[MACE-MPA-0 (machine-learned potential)] HfLi5NAs2 [P4/mmm, #123]: average volume per atom = 15 A^3/atom
[MACE-MPA-0 (machine-learned potential)] BiSbO4 [Cmmm, #65], +1.6% biaxial strain parallel to (001): average volume per atom = 15 A^3/atom; vs experiment: unstrained BiSbO4 (C2/c): volume = 12.86 Å³/atom (293 K, diffraction)
[PBEsol] Al2LuYO6 [P2_1/c, #14]: average volume per atom = 12 A^3/atom
[MACE-MPA-0 (machine-learned potential)] PdCoHfSi2 [I-4m2, #119]: average volume per atom = 15 A^3/atom
[PBE] Ba2SbI [P4/mmm, #123]: average volume per atom = 45 A^3/atom
[PBEsol] Mn4Na4PAs3 [P4mm, #99], -0.8% biaxial strain parallel to (100): average volume per atom = 18 A^3/atom
[PBE+D3(BJ)] Ga3InS4 [P3m1, #156]: average volume per atom = 23 A^3/atom
[r2SCAN] Ga2InSc2Y2N7 [Imm2, #44]: average volume per atom = 12 A^3/atom
[PET-OMat-S (machine-learned potential)] Ba-122 (Fe2BaAs2): average volume per atom = 20 A^3/atom; vs experiment: volume = 20.43 Å³/atom (293 K, diffraction)
[PBEsol] TaLuO4 [P-4m2, #115], at a pressure of 6 GPa (remark: doubtful): average volume per atom = 11 A^3/atom; vs experiment: TaLuO4 (P2/c) at ambient pressure: volume = 11.92 Å³/atom (diffraction)
[PBE] NiTaSi4 [F222, #22]: average volume per atom = 14 A^3/atom
[MACE-MPA-0 (machine-learned potential)] ReLa2O5 [P4/n, #85]: average volume per atom = 15 A^3/atom
[PBE+D3(BJ)] SnWSeTe3 [P3m1, #156]: average volume per atom = 25 A^3/atom
[PBE] AlTa [P4/mmm, #123]: average volume per atom = 17 A^3/atom
[PET-OMAD-S (machine-learned potential)] rocksalt ScSb: average volume per atom = 24 A^3/atom; vs experiment: volume = 25.05 Å³/atom (diffraction)
[SevenNet-l3i5 (machine-learned potential)] Ni2Co2SiGe3 [Pm, #6], +1.6% biaxial strain parallel to (001): average volume per atom = 13 A^3/atom